Calculated properties

[SOGGA] ScW (P4/nmm), (001)-oriented surface, 15.0 Å thin film: density of states within about 0.2 eV of the Fermi energy = 0.806 states/eV per atom
[LDA] NiGeP3 (Cc), neutral Ni vacancy, 30-atom cell, from the pure elements (remark: doubtful: it includes the strain energy of another functional's geometry): energy of formation = 2.2 eV
[PBEsol] BaMnP2Rh (I-4m2), (100)-oriented surface, 3.9 Å thin film: average distance from each atom to its closest neighbor = 2.435 Å, separation of the film's two opposite outermost atomic planes = 4.590 Å, shortest interatomic distance = 2.228 Å
[PET-OMat-S (machine-learned potential)] As6Ga7Sb (I-4m2), neutral gallium vacancy (site 4 of 4), 28-atom supercell, elemental reference states: energy of formation = 3.0 eV
[HSE06] Ga2SSeTe (Cm), Cl substituting for S, 1 in 6: energy of substitution = 1.1 eV
[SOGGA] Mg2NdSi2 (P4/mmm): density of states within about 0.4 eV of the Fermi energy = 1.437 states/eV per atom, spin polarisation near the Fermi level = 78.13 %, maximum atom-resolved spin moment = 3.061 μB
[r2SCAN] cation-ordered rock salt lithium orthoniobate, vanadium substitutional on niobium, substituted fraction x = 1/4: energy of substitution = 1.3 eV
[PBEsol] ordered In0.5Al0.5P0.5Sb0.5 (P3m1): V/N = 27 Å³ per atom
[PBEsol] As3GeTe3Y8 (R-3m), neutral hydrogen interstitial defect, 30 atoms per supercell: density of states within about 0.4 eV of the Fermi energy = 0.415 states/eV per atom
[r2SCAN] IrF3 (iridium trifluoride) (R-3c), (11-20)-oriented surface, 9.9 Å thin film: electron affinity χ = 6.4 eV
[LDA] AlIn2Ir2NiTi3, slab model of the (010) surface, about 13 Å thick, orientation given in the ordered crystal's axes, with gallium in place of the outermost indium: vacuum work function = 4.1 eV
[HSE06] L12 Ni3Ge (Pm-3m), (311) surface, 5.3 Å film: computed bandgap = 0.0 eV
[r2SCAN] Ge3Se4 (C2/m), (110)-oriented surface, 7.1 Å thin film: surface energy γ = 0.2 J/m²
[SevenNet-0 (machine-learned potential)] AlCo2Si2 (P-3m1), gallium substitutional on cobalt, substituted fraction x = 1/12: energy of substitution = 2.2 eV
[rMS-RPBEl] Cr3O8Zn2 (C2/m): density of states within about 0.4 eV of the Fermi energy = 0.319 states/eV per atom, spin polarisation near the Fermi level = 100 %, maximum atom-resolved spin moment = 2.196 μB
[PBEsol] CuGd3S7Sn (P63), neutral sulfur vacancy (site 3 of 3), 24 atoms per supercell: total spin magnetic moment of the cell = 42 μB, maximum atom-resolved spin moment = 6.912 μB
[BLYP] Sc2Pd3Au4 (C2/m), (001) surface, 8.0 Å film: density of states within about 0.2 eV of the Fermi energy = 0.416 states/eV per atom
[PBEsol] CaMoO4 (calcium molybdate) (I41/amd), (110)-oriented surface, 10.4 Å thin film: computed bandgap = 3.7 eV; vs experimental value: bulk CaMoO4 (tetragonal scheelite, I41/a): band gap 4.5 eV (single crystal, optical absorption)
[PBEsol] PdPt2Si2 (P4/mbm): second-order elastic constant C33 = 252.4 GPa, second-order elastic constant C44 = 44.10 GPa, highest Gamma-point phonon wavenumber of the calculated cell = 432.8 cm-1, Poisson's ratio (Voigt–Reuss–Hill average) = 0.402, vL (polycrystal) = 4.630 km/s, vt (polycrystal) = 1.872 km/s
[r2SCAN] SnAs, (100) film, about 8 Å thick, with Pb for the outermost Sn (remark: doubtful): density of states within about 0.2 eV of the Fermi energy = 0.241 states/eV per atom
[r²SCAN+SOC] Ag3CuLa4 (P4/mmm), cadmium substitutional on silver (8-fold site), substituted fraction x = 1/12: density of states within about 0.4 eV of the Fermi energy = 0.960 states/eV per atom
[PBEsol] Pt4NiPd5Cu2 (I4/mmm): formation energy per atom = -0.1 eV per atom
[r²SCAN+D3(BJ)-ATM] ordered Cd0.6Zn0.4S0.2Se0.8 (Cm), neutral selenium vacancy (next to 3 Cd and 1 Zn), 30-atom supercell, elemental reference states: energy of formation = 2.7 eV
[LAK] IrLa2NiRu2 (C2/m) (remark: doubtful: it includes the strain energy of another functional's geometry): formation energy per atom = -0.4 eV per atom
[HSE06] CaLaZn (I4mm), neutral antisite calcium on the zinc sublattice, 27-atom supercell, elemental reference states (remark: doubtful: it includes the strain energy of another functional's geometry): energy of formation = 1.6 eV
[SCAN+rVV10] ordered In0.25Ga0.75As0.125Sb0.875 (Cm), neutral antimony vacancy (site 1 of 7), 48-atom supercell, elemental reference states (remark: doubtful: it includes the strain energy of another functional's geometry): energy of formation = 3.0 eV
[r2SCAN] BaPdIn (P-62m), (10-10) surface, 13.4 Å film: average distance from each atom to its closest neighbor = 2.943 Å, separation of the film's two opposite outermost atomic planes = 12.79 Å, shortest interatomic distance = 2.769 Å
[PET-OMat-S (machine-learned potential)] zinc-blende MgSe (F-43m), Ca substituting for Mg, 1 in 27: energy of substitution = -0.8 eV
[r²SCAN+SOC] Pt (platinum) (I4/mmm), (110)-oriented surface, 7.1 Å thin film: vacuum work function = 5.7 eV; vs experimental value: Pt (Fm-3m): work function 5.84 eV (single crystal, (110) face, field emission)
[MACE-MPA-0 (machine-learned potential)] CuNiY (Pmma), (110)-oriented surface, 9.4 Å thin film: surface energy γ = 1.1 J/m²
[WC] PdNi2Zn3 (P4/mmm), (110) surface, 7.8 Å film (remark: doubtful): density of states within about 0.2 eV of the Fermi energy = 0.624 states/eV per atom
[r2SCAN] Ir2RuW3 (P4/mmm), (101)-oriented surface, 5.4 Å thin film: density of states within about 0.2 eV of the Fermi energy = 0.776 states/eV per atom